{"compound": "titanium diboride", "space_group": "P6/mmm, hexagonal", "system": "on the lattice of CrB2", "method": "GGA-PBEsol", "C33 [GPa]": 730.0, "C44 [GPa]": 413.3, "Poisson's ratio (Voigt–Reuss–Hill average)": 0.162, "longitudinal acoustic velocity (polycrystalline average) [km s⁻¹]": 13.22, "polycrystalline shear wave velocity [km s⁻¹]": 8.397, "Debye temperature derived from elastic moduli [K]": 1412, "observed": "unstrained TiB2 (P6/mmm): C44 = 262.6 GPa (single crystal, 300 K), Poisson's ratio = 0.11 (ceramic, hot pressed), longitudinal speed of sound = 10.91 km/s (typical polycrystalline ceramic, density 4.48 g/cm3), transverse speed of sound = 7431 m/s, or 7.431 km/s (ceramic), Debye temperature = 807 K (calorimetric, low temperature, acoustic modes only convention, low-temperature heat capacity); unstrained TiB2 (hexagonal, P6/mmm): C33 = 440 GPa (single crystal, 298 K)"}
{"compound": "SnHfZrS6", "space_group": "P3m1, trigonal", "system": "on the lattice of ZrHfSnSe6", "method": "r2SCAN+rVV10", "C33 [GPa]": 4.95, "C44 [GPa]": 5.07, "Poisson's ratio (Voigt–Reuss–Hill average)": 0.121}